We ran r2SCAN meta-GGA on Cr3VS4 [P-1] and found that its largest atomic moment is 3.33 μB, its magnetisation is 0.00 T, its size of the spin polarisation at Fermi level is 0.0 % and its lead of parallel spins over the best other order is -148 meV per magnetic atom. When CsNiBr3 [Pm-3m] is calculated with r2SCAN+rVV10, the largest atomic moment is 1.46 μB, the magnetisation is 0.00 T and the lead of parallel spins over the best other order is -229 meV per magnetic atom. When SrCaMn4N4 [P-3m1] is calculated with r2SCAN+rVV10, the largest atomic moment is 3.42 μB, the magnetisation is 0.00 T and the lead of parallel spins over the best other order is -631 meV per magnetic atom. When K2NiF4-type Rb2NiF4 is calculated with r2SCAN+rVV10, the largest atomic moment is 1.69 μB, the magnetisation is 0.00 T and the lead of parallel spins over the best other order is -74 meV per magnetic atom. When Co3B (tricobalt boride) [Pnma] is calculated with DFT (PBE), the largest atomic moment is 1.25 μB, the magnetisation is 1.11 T, the size of the spin polarisation at Fermi level is 59 % and the lead of parallel spins over the best other order is 81 meV per magnetic atom. Measurements on it find an ordered moment of 1.116 μB (for Co, saturation magnetization) and a saturation moment per atom of 0.84 μB (Fe3C type, bulk magnetic measurements). When V4Sb2H [I4/mmm] is calculated with r2SCAN meta-GGA, the largest atomic moment is 1.42 μB, the magnetisation is 0.00 T and the size of the spin polarisation at Fermi level is 0.0 %. We ran r2SCAN meta-GGA on Sc2ZrFe6 [I41/amd] and found that its largest atomic moment is 2.50 μB, its magnetisation is 0.91 T and its size of the spin polarisation at Fermi level is 34 %. When LuCr3Se6 [R-3] is calculated with r2SCAN+rVV10, the largest atomic moment is 2.94 μB, the magnetisation is 0.48 T and the lead of parallel spins over the best other order is 18 meV per magnetic atom. When Rb2FeO3 [Ama2] is calculated with r2SCAN+U, the largest atomic moment is 3.06 μB, the magnetisation is 0.00 T and the lead of parallel spins over the best other order is -116 meV per magnetic atom. We ran r2SCAN meta-GGA on glaserite-type Rb3NaRu2O8 and found that its largest atomic moment is 0.78 μB, its magnetisation is 0.00 T and its lead of parallel spins over the best other order is -5 meV per magnetic atom. We ran DFT (PBE) on KCrGeTe3 [P-31m] and found that its largest atomic moment is 3.01 μB, its magnetisation is 0.18 T, its size of the spin polarisation at Fermi level is 56 % and its lead of parallel spins over the best other order is 0.0 meV per magnetic atom. We ran r2SCAN meta-GGA on MnF3 [P6322] and found that its largest atomic moment is 3.41 μB, its magnetisation is 1.00 T, its size of the spin polarisation at Fermi level is 100 % and its lead of parallel spins over the best other order is 36 meV per magnetic atom. As measured, MnF3 (monoclinic, C2/c) has an ordered moment of 4 μB (for Mn, neutron diffraction). When Co3Si4O12 [C2/m] is calculated with r2SCAN meta-GGA, the largest atomic moment is 2.53 μB, the magnetisation is 0.00 T and the lead of parallel spins over the best other order is -3 meV per magnetic atom. When Cr3F7 [P-1] is calculated with r2SCAN+U, the largest atomic moment is 2.90 μB, the magnetisation is 0.00 T and the lead of parallel spins over the best other order is -75 meV per magnetic atom. We ran r2SCAN+rVV10 on MnCu [P4/nmm] and found that its largest atomic moment is 3.67 μB, its magnetisation is 0.00 T, its size of the spin polarisation at Fermi level is 0.0 % and its lead of parallel spins over the best other order is -255 meV per magnetic atom. When K3Cu2FeO4 [P42/n] is calculated with r2SCAN meta-GGA, the largest atomic moment is 3.68 μB, the magnetisation is 0.00 T and the lead of parallel spins over the best other order is -5 meV per magnetic atom. When Cr2Se2Cl [Pnma] is calculated with r2SCAN meta-GGA, the largest atomic moment is 3.42 μB, the magnetisation is 0.78 T, the size of the spin polarisation at Fermi level is 100 % and the lead of parallel spins over the best other order is 4 meV per magnetic atom. When C15 SrIr2 is calculated with r2SCAN meta-GGA, the largest atomic moment is 0.26 μB, the magnetisation is 0.10 T, the size of the spin polarisation at Fermi level is 4 % and the lead of parallel spins over the best other order is 6 meV per magnetic atom. When La3Cr2N6 [I4/mmm] is calculated with r2SCAN meta-GGA, the largest atomic moment is 1.22 μB, the magnetisation is 0.00 T, the size of the spin polarisation at Fermi level is 0.0 % and the lead of parallel spins over the best other order is -7 meV per magnetic atom. When Fe4Mo2O13 [P312] is calculated with r2SCAN meta-GGA (remark: the magnetic order is undecided), the largest atomic moment is 3.69 μB, the magnetisation is 0.09 T and the lead of parallel spins over the best other order is -252 meV per magnetic atom. We ran r2SCAN meta-GGA on GdMgIn [P-62m] and found that its largest atomic moment is 7.27 μB and its size of the spin polarisation at Fermi level is 19 %. When MnO2 (manganese dioxide) [Fd-3m] is calculated with BEEF-vdW, the largest atomic moment is 2.47 μB, the magnetisation is 0.00 T and the lead of parallel spins over the best other order is -17 meV per magnetic atom. Measurements on MnO2 (P42/mnm) find an ordered moment of 2.34 μB (for Mn). We ran r2SCAN+rVV10 on Fe2CoIr [Fm-3m] and found that its largest atomic moment is 3.25 μB, its magnetisation is 2.14 T, its size of the spin polarisation at Fermi level is 59 % and its lead of parallel spins over the best other order is 137 meV per magnetic atom. We ran r2SCAN+rVV10 on Tl2CuBeCl6 [P-1] and found that its largest atomic moment is 0.58 μB, its magnetisation is 0.00 T and its lead of parallel spins over the best other order is -5 meV per magnetic atom. When Mg3NiO4 [Pm-3m] is calculated with r2SCAN+U, the largest atomic moment is 1.65 μB, the magnetisation is 0.00 T and the lead of parallel spins over the best other order is -138 meV per magnetic atom. We ran r2SCAN+U on Li6Ni5O5F6 [I4/mmm] and found that its largest atomic moment is 1.67 μB, its magnetisation is 0.00 T and its lead of parallel spins over the best other order is -258 meV per magnetic atom. When Ba2FeO3 [P1] is calculated with r2SCAN+U, the largest atomic moment is 3.68 μB, the magnetisation is 0.21 T and the lead of parallel spins over the best other order is -22 meV per magnetic atom. When MnPtGa [F-43m] is calculated with r2SCAN meta-GGA, the largest atomic moment is 3.99 μB, the magnetisation is 0.00 T, the size of the spin polarisation at Fermi level is 0.0 % and the lead of parallel spins over the best other order is -134.4 meV per magnetic atom. Experiment gives it a saturation moment per atom of 1.06 μB (C1_b half-Heusler). We ran r2SCAN+rVV10 on Mn2SbI [P4mm] and found that its largest atomic moment is 4.20 μB, its magnetisation is 0.00 T and its lead of parallel spins over the best other order is -258 meV per magnetic atom. When CuCr2O7 (copper(II) dichromate) [P21] is calculated with r2SCAN+U, the largest atomic moment is 0.67 μB, the magnetisation is 0.09 T and the lead of parallel spins over the best other order is 2 meV per magnetic atom. We ran r2SCAN+U on Lu2Mn2O5 [Cmcm] and found that its largest atomic moment is 4.13 μB, its magnetisation is 0.00 T and its lead of parallel spins over the best other order is -29.1 meV per magnetic atom. We ran r2SCAN+U on RbCrF4 [P4/mmm] and found that its largest atomic moment is 2.37 μB, its magnetisation is 0.00 T and its lead of parallel spins over the best other order is -34 meV per magnetic atom.